Simulation summary

Compound; Space group; System; experiment; Functional; Remark; Result
NbNi7; P-6m2, No. 187; V(Ni)⁰ center (site 1 of 3), 24-atom cell; -; r2SCAN; -; "mean outward shift of the defect site's first shell of neighbours -0.013 Å; largest shift of a host atom 0.020 Å"
In2GaAlAs4; Pm, No. 6; O(As) center (next to 1 Ga and 3 In), 1 in 16; -; PBEsol; -; substitution energy -1.39 eV
CdZnSeTe; I2_12_12_1, No. 24; V(Te)⁰ center (site 2 of 2), 32-atom cell, from the pure elements; -; r²SCAN+SOC; doubtful: it includes the strain energy of another functional's geometry; defect formation energy 2.93 eV
Sc2Al3Ge2; C2/m, No. 12; (100) surface, 9.6 Å film; -; r2SCAN; -; "mean distance to the nearest neighbour 2.682 Å; distance between the film's outermost nuclei 8.261 Å; shortest distance between two atoms 2.590 Å"
SnHg3S4; I-42m, No. 121; (100) surface, 9.0 Å film; -; r2SCAN; -; "mean distance to the nearest neighbour 2.430 Å; distance between the film's outermost nuclei 8.903 Å; shortest distance between two atoms 2.336 Å"
Sc2C; P-3m1; Na substituting for Sc, 1 in 18; -; r²SCAN+SOC; -; substitution energy 2.37 eV
TaPd; P4/nmm, No. 129; (100) surface, 6.6 Å film; -; HSE06; -; work function 3.90 eV
Sr2PtIn6; P-3m1, No. 164; (10-10) surface, 22.8 Å film; -; r2SCAN; -; calculated band gap 0.00 eV
LaZnF5; C2/c, No. 15; Zn(i)⁰ center, 28-atom cell, from the pure elements; -; PBEsol; -; defect formation energy 2.04 eV
RhAuIn4; P4/mmm, No. 123; (101) surface, 14.8 Å film; -; BLYP; -; work function 3.57 eV
HfRuPdGa; I-4m2, No. 119; (100) surface, 6.3 Å film; -; r2SCAN; -; density of states within about 0.2 eV of the Fermi level 0.708 states/eV per atom
chalcopyrite AgInSe2; I-42d, No. 122; Ir(Ag) center, 1 in 8; -; vdW-DF-cx; doubtful: the moment doesn't fit the electron count, so bands are partly filled on this k-mesh; "net spin moment of the cell 1.11 μB; largest spin moment on one atom 0.543 μB"
AuCu; I4_1/amd, No. 141; (100) surface, 11.3 Å film; -; r²SCAN+D3(BJ)-ATM; -; work function 4.64 eV
ZrPtSe2Te2; P-3m1; Bi substituting for Pt, 1 in 4; -; r²SCAN+rVV10; -; density of states within about 0.4 eV of the Fermi level 0.319 states/eV per atom
Y9In3O2; P-3m1; Cd substituting for In (site 1 of 2), 1 in 6; -; LDA; -; density of states within about 0.4 eV of the Fermi level 0.778 states/eV per atom
Na2BiInSe4; P2/m; Pb substituting for Na (site 2 of 2), 25% Pb; -; HSE06; -; "calculated widest gap near the Fermi level 0.462 eV; calculated gap between filled and empty levels 0.000 eV"
Sn4Si4CGe7; P1, No. 1; Ga(Si) center (site 4 of 4), 1 in 8; -; BEEF-vdW; doubtful: it includes the strain energy of another functional's geometry; substitution energy -0.13 eV
TaH2; Fm-3m, No. 225; (111) surface, 5.2 Å film; -; LDA; -; surface energy 1.50 J/m2
CaYAuAg; F-43m; (110) surface, 5.0 Å film; -; r2SCAN; -; calculated band gap 0.00 eV
Heusler Co2MnGa; -; -; saturation moment per atom 1.012 μB (L21 full Heusler (Cu2MnAl type), magnetometry); r2SCAN; -; net moment 1.10 μB/atom
CoNiCuAl; F-43m, No. 216; Ge(Al) center, 1 in 8; -; r2SCAN; -; substitution energy 0.34 eV
Ag2Cu5; R-3m, No. 166; (10-11) surface, 11.5 Å film; -; PBEsol; -; work function 4.59 eV
Ag5InSn; P4/mmm, No. 123; Ge(Sn) center, 1 in 4; -; r²SCAN+D3(BJ)-ATM; doubtful; substitution energy 0.38 eV
B20 NiSi; P2_13, No. 198; -; NiSi (Pnma): formation enthalpy -20.6 kcal/mol (298 K); r2SCAN; -; energy of formation -0.37 eV/atom